crystal; symmetry; system; functional; volume [Å³/atom]; observed
HfSi₂ (hafnium disilicide); P6₄22; -; DFT (PBE); 16.2; HfSi2 (Cmcm): volume = 16.23 Å³/atom (diffraction)
matlockite PbFCl; P4/nmm; -; SevenNet-l3i5 (machine-learned potential); 21.1; volume = 20.40 Å³/atom (diffraction)
NbZrN₂; P4/mmm; uniaxial [001] strain of +1%; rev-vdW-DF2; 11.4; -
CuCoSi₂; Pmn2₁; -; DFT (PBE); 12.6; -